First-principles data

With DFT-PBEsol, we obtain for MgB₂GeO₆ (R3̄, #148) a volume of 8.7 Å3/atom.
With hybrid DFT (HSE06), we obtain for Zn3Cd2In2S8 (F222) a volume of 23.4 Å3/atom.
Calculations on A15 IrTi₃ with DFT (r2SCAN) yield a volume of 15.6 Å3/atom. When IrTi3 (Pm-3n) is measured, the volume is 15.64 Å³/atom (diffraction).
Calculations on Zn₄RhSc (F4̄3m, #216) (+2.4% uniaxial strain along [001]) with SevenNet-0 (machine-learned potential) yield a volume of 15.4 Å3/atom.
With MS-PBEl, we obtain for orthorhombic NiSi (Pnma, #62) (+2% biaxial strain in the (100) plane) a volume of 12.1 Å3/atom. Measurements on unstrained NiSi (Pnma) find a volume of 12.09 Å³/atom (diffraction).
Calculations on Mg3Zn4O7 (R3m) (+2% biaxial strain in the (0001) plane) with MACE-MPA-0 (machine-learned potential) yield a volume of 12.7 Å3/atom.
With DFT (LDA), we obtain for ordered In₀.₅Al₀.₅N (R3̄m, #166) (+3.6% biaxial strain in the (0001) plane) a volume of 10.8 Å3/atom.
With PET-OMat-S (machine-learned potential), we obtain for IrAuSe₂ (R3̄m, #166) a volume of 23.0 Å3/atom.